First-principles data

LaOsSi3 in I4mm, -3% biaxial strain in the (001) plane by optB88-vdW (remark: without LO-TO splitting) -> highest zone-center phonon frequency 409 cm-1
antiperovskite La3InO in Pm-3m, +1.5% uniaxial strain along [110] by SevenNet-l3i5 (machine-learned potential) (remark: without LO-TO splitting) -> highest zone-center phonon frequency 265 cm-1
L12 TiPd3, -3% uniaxial strain along [111] by MEAM (force field) (remark: without LO-TO splitting) -> highest zone-center phonon frequency 281 cm-1
MnFeAl in P4/nmm by GGA-PBEsol (remark: without LO-TO splitting) -> highest zone-center phonon frequency 360 cm-1
L21 NbRu2Al, +1.6% uniaxial strain along [001], other dimensions held by r²SCAN (remark: without LO-TO splitting) -> highest zone-center phonon frequency 302 cm-1
cuprite (cuprous oxide), +1.5% shear strain between [110] and [001] by GGA-PBEsol (remark: without LO-TO splitting) -> highest zone-center phonon frequency 654 cm-1; vs experiment: unstrained Cu2O (cuprite, Pn-3m): highest zone-centre phonon = 605 cm⁻¹ (single crystal, infrared reflectance with Kramers-Kronig transformation)
CsLuSSe in R3m by GGA-PBEsol (remark: without LO-TO splitting) -> highest zone-center phonon frequency 244 cm-1
beta-copper(I) tetraiodomercurate(II), -3% uniaxial strain along [001] by DFT-LDA (remark: without LO-TO splitting) -> highest zone-center phonon frequency 159 cm-1
zinc telluride in P6422, +2.25% uniaxial strain along [0001] by PET-MAD-S 1.6 (machine-learned potential) (remark: without LO-TO splitting) -> highest zone-center phonon frequency 187 cm-1; vs experiment: unstrained ZnTe (F-43m): highest zone-centre phonon = 176.8 cm⁻¹ (inelastic neutron scattering at room temperature)
Zn2GeSiSb4 in I-42m by PET-OMat-S (machine-learned potential) (remark: without LO-TO splitting) -> highest zone-center phonon frequency 316 cm-1
Pd4S in P-421c, +3.6% uniaxial strain along [100] by PET-OMat-S (machine-learned potential) (remark: without LO-TO splitting) -> highest zone-center phonon frequency 299 cm-1
Ag2RbPS4 in I-42m, on the lattice of Na2RbPS4 by r²SCAN (remark: without LO-TO splitting) -> highest zone-center phonon frequency 489 cm-1
silicon tetraiodide in I-42m by HSE06+D3 (remark: without LO-TO splitting) -> highest zone-center phonon frequency 397 cm-1
Sn4SSeTe2 in R3m, +3.6% biaxial strain in the (11-20) plane by SOGGA (remark: doubtful: the cells may differ in a second way, such as a distortion that only some of them made, so their differences needn't come from the stated change; without LO-TO splitting) -> highest zone-center phonon frequency 189 cm-1
Nb5Ag in P4/mmm, on the lattice of Nb5Cu by HSE (remark: without LO-TO splitting) -> highest zone-center phonon frequency 249 cm-1
MgHgZn2Te4 in P3m1, -2% biaxial strain in the (0001) plane by r²SCAN (remark: without LO-TO splitting) -> highest zone-center phonon frequency 283 cm-1